With DFT-PBE, we obtain for Al2PSb (P-4m2) a V/N of 25.2 Å3/atom.
With PBE+D3(BJ), we obtain for AuInCl4 (C2/m) a ΔHf of -0.77 eV/atom.
Calculations on Pb5CdTe6 (C2/m) (under uniaxial strain of -2% in the [100] direction) with DFT-PBEsol (remark: doubtful: the gap is so narrow that the bands may be inverted) yield a direction-averaged hole mass mh (harmonic mean) of 0.147 m0.
With DFT-PBE, we obtain for Cu5Pt3 (P-6m2) (remark: doubtful) a DOS within ~0.2 eV of EF of 0.401 states/eV per atom.
Calculations on Bi3ZnN (Pm-3m) with DFT-PBE yield a ΔHf of 0.61 eV/atom.
Calculations on HfZr3Se8 (C2/m) (+2.4% uniaxial strain along [100]) with DFT-r2SCAN yield an E_strain of 2.612 meV/atom and an axial stress under uniaxial loading (tensile positive) of 1.367 GPa.
With DFT-PBE, we obtain for Y4Co2NiAl16 (P4/mmm) a net magnetization of 0.00 μ_B/atom.
Calculations on willemite-II Si3N4 (I-43d) (at a pressure of 6 GPa) with DFT-PBEsol yield a wavenumber of the lowest-lying optical phonon at the Brillouin zone centre (negative if imaginary) of 271.3 cm-1 and a mean clamped-ion dielectric constant of 4.694. When Si3N4 (amorphous) at ambient pressure is measured, the electronic permittivity is 4.2.
Calculations on cubic perovskite PbSnO3 (Pm-3m) with PBE0@PBE yield a calculated direct band gap of 5.121 eV. Measurements on PbSnO3 (Fd-3m) find a band gap of 2.8 eV (powder, UV-vis diffuse reflectance).
With TPSS, we obtain for Ag8S (Immm) a DOS within ~0.2 eV of EF of 0.179 states/eV per atom.
With optB88-vdW, we obtain for GeSn2S3Se3 (Cm) a ΔHf of -0.29 eV/atom.
With rigid-ion Morse (force field), we obtain for GeSiO4 (P21/c) (+1.2% biaxial strain in the (010) plane) a V/N of 9.0 Å3/atom.
With SevenNet-0 (machine-learned potential), we obtain for Pb2ZrTiO6 (Pmm2) a wavenumber of the lowest-lying optical phonon at the Brillouin zone centre (negative if imaginary) of 44.63 cm-1.
With DFT-r2SCAN, we obtain for CuP2 (P2_1/c) (remark: doubtful) a static dielectric constant ε0 of 14.9.
With DFT (LDA), we obtain for Mg2Zn2SeTe3 (Fmm2) (under uniaxial strain of -1.5% in the [100] direction) an E_strain of 1.120 meV/atom and an axial stress under uniaxial loading (tensile positive) of -0.838 GPa.
With HSE06@PBE, we obtain for GaInO3 (R32) (+1.5% uniaxial strain along [0001], other dimensions held) a calculated direct band gap of 3.233 eV. As measured, unstrained GaInO3 (β-Ga2O3 type, C2/m) has a band gap of 3.3 eV (approximate).
With DFT-PBE, we obtain for MgCd2S3 (P63mc) (+2% biaxial strain in the (10-10) plane, other dimensions held) a calculated energy gap of 1.44 eV.
Calculations on wurtzite GaAs (P63mc) (+2.4% biaxial strain in the (0001) plane, other dimensions held) with DFT-PBE yield an E_strain of 12.35 meV/atom and a mean in-plane stress σ∥ (positive = tensile) of 3.262 GPa.
With PET-OMAD-S (machine-learned potential), we obtain for MnP-type NiSi (Pnma) (at 15 GPa) a wavenumber of the lowest-lying optical phonon at the Brillouin zone centre (negative if imaginary) of 175.4 cm-1.
With SevenNet-0 (machine-learned potential), we obtain for MgZn3O4 (Cc) an E − E(Cm order, 42% unlike pairs) of 0.392 meV/atom.
With DFT-PBE, we obtain for Ni8GeSi3 (Pm) (under uniaxial strain of -2.4% in the [001] direction) a V/N of 11.3 Å3/atom.
Calculations on Mg2TiGeO6 (R3) (under uniaxial strain of -0.8% in the [0001] direction) with DFT-PBEsol yield a mean lateral strain ε_lat of 0.156 %.
With DFT (LDA), we obtain for a sheet of GeS (on the lattice of GeSe) an electron affinity (EA) of 3.72 eV.
With rev-vdW-DF2, we obtain for thiogallate-type CdAl2S4 (+2% (110) biaxial strain) an E_strain of 4.698 meV/atom and a mean in-plane stress σ∥ (positive = tensile) of 1.663 GPa.